{"formula": "NbO4V", "sg": "Cmmm", "case": "spins alternating (001) planes", "xc": "PBE+U", "remark": "doubtful", "density of states N(E) averaged over approximately E_F ± 0.4 eV [states/eV per atom]": 0.663}
{"formula": "Hf2S3Se4Sn2Te", "case": "two-dimensional structure, -2% biaxial strain in its plane", "xc": "PBE", "average nearest-neighbor distance [Å]": 2.599, "z_max − z_min of the atomic positions [Å]": 3.477, "minimum first-shell distance around Hf [Å]": 2.461, "maximum first-shell Hf–neighbour separation r_max [Å]": 2.985}
{"formula": "AgAl2Cu", "sg": "P-6m2", "case": "+3% biaxial strain in the (10-10) plane, other dimensions held", "xc": "r2SCAN+rVV10", "computed band gap [eV]": 0.00}
{"formula": "ordered Sn0.5Si0.5O2", "sg": "P21", "case": "+1.2% uniaxial strain along [100]", "xc": "AM05", "m_e* [mₑ]": 0.56}
{"formula": "C4Ta3W", "sg": "C2/m", "case": "-3% biaxial strain in the (001) plane", "xc": "PBEsol", "density of states N(E) averaged over approximately E_F ± 0.2 eV [states/eV per atom]": 0.288}
{"formula": "RbHgF3", "sg": "Pm-3m", "case": "+2% biaxial strain in the (001) plane", "xc": "PBE", "ρ_calc [g/cm3]": 5.612, "average nearest-neighbor distance [Å]": 2.512, "minimum first-shell distance around F [Å]": 2.280, "maximum first-shell F–neighbour separation r_max [Å]": 2.359, "strain component in the direction normal to (001) [%]": -1.415}
{"formula": "Hf3O8Si", "sg": "Immm", "case": "+1.6% uniaxial strain along [010], other dimensions held", "xc": "SevenNet-0 (machine-learned potential)", "strain energy E_s [meV atom⁻¹]": 3.668, "uniaxial stress (tension positive) [GPa]": 6.261}
{"formula": "cubic BaO3Ti", "sg": "Pm-3m", "case": "-1.5% uniaxial strain along [111]", "observed": "unstrained BaO3Ti (cubic, Pm-3m): a = 4.01 Å (above 120 C), density = 6.02 g/cm³", "xc": "PBEsol", "a [Å]": 3.962, "ρ_calc [g/cm3]": 6.229, "average nearest-neighbor distance [Å]": 2.142, "minimum first-shell distance around O [Å]": 1.981, "maximum first-shell O–neighbour separation r_max [Å]": 1.981, "mean lateral strain ε_lat [%]": 0.330}
{"formula": "ordered In0.25Ga0.75N", "sg": "P-43m", "xc": "LDA", "remark": "without LO-TO splitting", "highest-frequency Γ mode without LO–TO splitting [cm-1]": 668}
{"formula": "CdLi2P2Zn", "sg": "R3m", "case": "-1.5% uniaxial strain along [1-100]", "xc": "PBE", "a [Å]": 4.158, "lattice parameter c [Å]": 20.70, "ρ_calc [g/cm3]": 4.038, "average nearest-neighbor distance [Å]": 2.513, "minimum first-shell distance around Li [Å]": 2.493, "maximum first-shell Li–neighbour separation r_max [Å]": 2.983}
{"formula": "C2CsLuO6", "sg": "C2/c", "case": "+2% uniaxial strain along [100], other dimensions held", "xc": "PBEsol", "m_e* [mₑ]": 1.05}
{"formula": "cubic BaO3Zr", "sg": "Pm-3m", "observed": "shear modulus = 103 GPa, Young's modulus = 243 GPa", "xc": "PBEsol", "arithmetic mean of the Voigt and Reuss shear moduli [GPa]": 98.98, "isotropic Young's modulus in the Voigt–Reuss–Hill (VRH) scheme [GPa]": 246.9, "C11 [GPa]": 322.5, "C12 [GPa]": 83.15, "C44 [GPa]": 87.16}
{"formula": "TaNb2BiO10", "sg": "Amm2", "xc": "optB88-vdW", "remark": "doubtful: it includes the strain energy of another functional's geometry", "E_form [eV/atom]": -2.23}
{"formula": "cubic CTi", "observed": "bulk modulus = 242 GPa (NaCl structure, from elastic constants)", "xc": "GFN1-xTB (tight binding)", "compression modulus [GPa]": 273}
{"formula": "Janus SSeSn", "xc": "LDA", "E_form [eV/atom]": -0.40}
{"formula": "MnRb2Te2", "sg": "Ibam", "case": "-2.25% biaxial strain in the (001) plane", "xc": "PBEsol", "magnetic moment per atom [μB/atom]": 1.00}
{"formula": "InAlO3", "sg": "P63/mmc", "xc": "r2SCAN", "a [Å]": 3.253, "lattice parameter c [Å]": 11.88, "ρ_calc [g/cm3]": 5.787, "average nearest-neighbor distance [Å]": 1.937, "minimum first-shell distance around O [Å]": 1.878, "maximum first-shell O–neighbour separation r_max [Å]": 1.878}
{"formula": "Ba2O6SnTi", "sg": "P4/mmm", "case": "+3% biaxial strain in the (001) plane", "xc": "rigid-ion Morse (force field)", "strain energy E_s [meV atom⁻¹]": 17.50, "average in-plane stress (tensile positive) [GPa]": 6.614}
{"formula": "GeMgN2", "sg": "P3m1", "xc": "RPBE", "remark": "without LO-TO splitting", "highest-frequency Γ mode without LO–TO splitting [cm-1]": 763}
{"formula": "CGe3", "sg": "P-4m2", "xc": "PBEsol", "ρ_calc [g/cm3]": 5.672, "average nearest-neighbor distance [Å]": 2.159, "a [Å]": 3.590, "lattice parameter c [Å]": 5.222, "avg. NN distance at the C site (4 neighbors) [Å]": 2.091}
{"formula": "ReW2", "sg": "Fmmm", "case": "-1% biaxial strain in the (001) plane", "xc": "PBEsol", "V/N [Å3/atom]": 15.2}
{"formula": "BiSbTe3", "case": "sheet", "xc": "PBE", "electron affinity χ [eV]": 4.45}
{"formula": "KNaNbO6Sb", "sg": "F-43m", "xc": "PBE", "remark": "doubtful", "hole effective mass (harmonic mean over directions) [mₑ]": 1.457}
{"formula": "Ag5AlSc2", "sg": "R-3m", "case": "-2% uniaxial strain along [11-20]", "xc": "PBE", "lattice parameter c [Å]": 23.09, "ρ_calc [g/cm3]": 7.426, "average nearest-neighbor distance [Å]": 2.834, "minimum first-shell distance around Sc [Å]": 2.838, "maximum first-shell Sc–neighbour separation r_max [Å]": 3.443, "mean lateral strain ε_lat [%]": 0.922}